How well do first-principles methods describe Gd3Ga5O12 (Ia-3d)?

Volume. In the lab it is 11.87 Å³/atom (diffraction). Calculations give 12.61 Å³/atom with BLYP, 11.41 Å³/atom with LDA, 12.18 Å³/atom with B3LYP, 11.85 Å³/atom with HSE06, 12.49 Å³/atom with revPBE, 11.77 Å³/atom with PBEsol, 12.89 Å³/atom with vdW-DF2, 12.12 Å³/atom with optB88-vdW, 12.23 Å³/atom with PBE, 11.66 Å³/atom with r²SCAN0, 12.01 Å³/atom with revPBE+D3, 11.86 Å³/atom with PBE0, 11.99 Å³/atom with optB86b-vdW and 11.85 Å³/atom with r2SCAN.

Curie-Weiss temperature. In the lab it is -2.3 K. Calculations give -3.3 K with r2SCAN.

Debye temperature. Experiment gives 520 K. Calculations give 483 K with revPBE+D3, 508 K with r2SCAN, 488 K with rev-vdW-DF2, 480 K with PBE, 482.8 K with PET-OMat-S (machine-learned potential), 513 K with PBE0, 510 K with r²SCAN+rVV10, 489 K with vdW-DF3-opt2, 490 K with PBEsol, 473 K with revPBE, 480 K with rVV10, 503 K with LDA, 517 K with r²SCANh and 512 K with HSE06.

Band gap. Measurements give 5.7 eV (garnet, 298 K) and 5.66 eV (single crystal, spectroscopic ellipsometry and transmittance). Calculations give 3.13 eV with revPBE, 5.32 eV with HSE06+D3, 5.17 eV with TASK, on the r²SCAN structure, 4.05 eV with r2SCAN, 3.42 eV with LDA, 4.31 eV with LAK, on the r²SCAN structure, 3.25 eV with PBEsol, 6.18 eV with HISS, on the r²SCAN structure, 3.13 eV with PBE, 5.89 eV with PBE0, on the r²SCAN structure, 5.17 eV with HSE06, 10.63 eV with LC-ωPBE, on the r²SCAN structure, 6.31 eV with r²SCAN0, on the r²SCAN structure and 3.29 eV with vdW-DF-cx.

Bulk modulus. In the lab it is 169 GPa (X-ray diffraction in a diamond-anvil cell to 10.2 GPa), 171 GPa (garnet) and 168 GPa (garnet, single crystal, from measured elastic constants, Brillouin scattering). Calculations give 150.7 GPa with PET-OMat-S (machine-learned potential), 166.9 GPa with PBEsol, 156 GPa with revPBE+D3, 171 GPa with HSE06, 173 GPa with r2SCAN, 160 GPa with rev-vdW-DF2, 182 GPa with LDA, 162 GPa with vdW-DF3-opt2, 172 GPa with PBE0, 151 GPa with PBE, 177 GPa with r²SCAN+D3, 141 GPa with revPBE, 159 GPa with optB88-vdW and 183 GPa with HSEsol.

C44. In the lab it is 90.4 GPa (garnet, single crystal, 293 K), 90.3 GPa (garnet, single crystal, 293 K) and 89.7 GPa (garnet, single crystal, 298 K). Calculations give 77.2 GPa with RPBE, 78 GPa with revPBE, 79.99 GPa with PET-OMat-S (machine-learned potential), 90.9 GPa with PBE0, 89.7 GPa with r²SCAN+D4, 80 GPa with PBE, 87.3 GPa with LDA, 89.5 GPa with r²SCAN+D3, 89.1 GPa with B3LYP, 88.9 GPa with r2SCAN, 90.8 GPa with HSE06, 82.2 GPa with optB86b-vdW, 83.1 GPa with PBEsol and 80.5 GPa with revPBE+D3.

Longitudinal speed of sound. In the lab it is 6.393 km/s (garnet, single crystal, 298 K, Hill average of single-crystal constants, adiabatic, ultrasonic pulse). Calculations give 6.18 km/s with optB86b-vdW, 6.16 km/s with AM05, 5.92 km/s with RPBE, 6.38 km/s with r2SCAN, 6.1 km/s with revPBE+D3, 5.99 km/s with vdW-DF2, 6.34 km/s with LDA, 6.13 km/s with rVV10, 6.06 km/s with PBE, 6.2 km/s with PBEsol, 6.01 km/s with BLYP, 6.42 km/s with r²SCAN+rVV10, 5.96 km/s with revPBE and 6.04 km/s with BEEF-vdW.

Shear modulus. In the lab it is 88 GPa (garnet, single crystal, average from measured elastic constants, Brillouin scattering), 88.25 GPa (garnet, single crystal, 298 K, Hill average of single-crystal constants, adiabatic, ultrasonic pulse) and 88.41 GPa (garnet, single crystal, 293 K, Hill average of single-crystal constants, adiabatic, ultrasonic pulse). Calculations give 88 GPa with PBE0, 72.5 GPa with vdW-DF2, 76.3 GPa with BEEF-vdW, 76.4 GPa with PBE, 86.61 GPa with r2SCAN, 79.7 GPa with vdW-DF3-opt2, 80.5 GPa with PBEsol, 77.9 GPa with revPBE+D3, 85.5 GPa with LDA, 87.8 GPa with HSE06, 77.21 GPa with PET-OMat-S (machine-learned potential), 89.7 GPa with r²SCANh, 79.2 GPa with rev-vdW-DF2 and 85.4 GPa with B3LYP.

Lattice constant a. In the lab it is 12.376 Å (garnet, flux grown), 12.383 Å (garnet, single crystal, Czochralski-grown, slightly contaminated during growth) and 12.384 Å (garnet, single crystal, Czochralski grown, slightly Gd-rich). Calculations give 12.38 Å with PBE0, 12.35 Å with PBEsol, 12.29 Å with HSE06+D3, 12.38 Å with r2SCAN, 12.22 Å with LDA, 12.47 Å with optB88-vdW, 12.43 Å with revPBE+D3, 12.38 Å with vdW-DF-cx, 12.51 Å with PBE, 12.35 Å with r²SCANh, 12.34 Å with r²SCAN+rVV10, 12.44 Å with rev-vdW-DF2, 12.38 Å with HSE06 and 12.55 Å with rVV10.

Young's modulus. Experiment gives 225 GPa (single crystal, undoped), 226.2 GPa (garnet, 298 K, Hill average of single-crystal stiffnesses) and 222 GPa (garnet). Calculations give 226 GPa with PBE0, 200 GPa with revPBE+D3, 188 GPa with revPBE, 222 GPa with LDA, 218 GPa with B3LYP, 225 GPa with r²SCAN+rVV10, 225 GPa with HSE06, 223 GPa with r2SCAN, 197.8 GPa with PET-OMat-S (machine-learned potential), 208 GPa with PBEsol, 207 GPa with AM05, 196 GPa with PBE, 203 GPa with optB88-vdW and 226 GPa with r²SCAN+D3.